{"formula": "ordered Hg0.2Zn0.8S0.2Te0.8", "sg": "R3m", "xc": "r2SCAN+D3(BJ)", "atomic volume [Å³ per atom]": 27}
{"formula": "AlSb (aluminum antimonide)", "sg": "F-43m", "case": "+2% axial strain in the [110] direction", "xc": "PET-MAD-S 1.6 (machine-learned potential)", "atomic volume [Å³ per atom]": 30, "experimental value": "unstrained AlSb (F-43m): volume = 28.86 Å³/atom (diffraction)"}
{"formula": "CaTiIr", "sg": "P4/nmm", "xc": "r2SCAN meta-GGA", "atomic volume [Å³ per atom]": 22}
{"formula": "ordered Ge0.75Sn0.25Te", "sg": "R-3m", "xc": "r2SCAN meta-GGA", "atomic volume [Å³ per atom]": 28}
{"formula": "half-Heusler ZrIrAs", "xc": "r2SCAN meta-GGA", "atomic volume [Å³ per atom]": 19}
{"formula": "Ga", "sg": "Cmcm", "xc": "optB88-vdW", "atomic volume [Å³ per atom]": 20, "experimental value": "volume = 18.68 Å³/atom (257 K, diffraction)"}
{"formula": "BaCu2GeS4", "sg": "P3121", "xc": "DFT (PBEsol)", "atomic volume [Å³ per atom]": 21, "experimental value": "BaCu2GeS4 (P31): volume = 21.65 Å³/atom (diffraction)"}
{"formula": "LaCuP", "sg": "I41md", "xc": "vdW-DF-cx", "atomic volume [Å³ per atom]": 20}
{"formula": "GdVO4", "sg": "I41/amd", "xc": "SevenNet-l3i5 (machine-learned potential)", "atomic volume [Å³ per atom]": 14, "experimental value": "volume = 13.86 Å³/atom (293 K, diffraction)"}
{"formula": "GaAl3Sb4", "sg": "I-42m", "xc": "PET-OMAD-S (machine-learned potential)", "atomic volume [Å³ per atom]": 29}
{"formula": "BaCa2ZnO4 (barium calcium zinc oxide)", "sg": "Cmmm", "xc": "MACE-MPA-0 (machine-learned potential)", "atomic volume [Å³ per atom]": 15}
{"formula": "YInSe3 (yttrium indium selenide)", "sg": "Pnma", "xc": "DFT (PBEsol)", "atomic volume [Å³ per atom]": 24}
{"formula": "Ag3PdNi intermetallic", "sg": "P2/m", "xc": "HSE12", "remark": "doubtful", "atomic volume [Å³ per atom]": 16}
{"formula": "K2CaIBr3", "sg": "Cm", "case": "+2% axial strain in the [010] direction", "xc": "MACE-MPA-0 (machine-learned potential)", "atomic volume [Å³ per atom]": 37}
{"formula": "Ga2AlP2As", "sg": "Imm2", "xc": "SevenNet-0 (machine-learned potential)", "atomic volume [Å³ per atom]": 22}
{"formula": "La3Y2LuSe3S3", "sg": "Cm", "xc": "r2SCAN meta-GGA", "atomic volume [Å³ per atom]": 24}